RbGaH2 (Pnma): theory against experiment

Volume: experiment: 19.94 Å³/atom (298 K, diffraction) | calculated: DFT (r2SCAN) 19.88 Å³/atom; DFT (PBE) 20.67 Å³/atom; hybrid DFT (HSE06) 20.5 Å³/atom